ordered In₀.₅Ga₀.₅N (space group P3m1), uniaxial [112̄0] strain of +3%
functional: DFT-PBEsol
calculated E_g: 0.00 eV
experiment: In0.5Ga0.5N (alloy, wurtzite, P63mc): band gap = 1.75 eV (film, 295 K, optical absorption)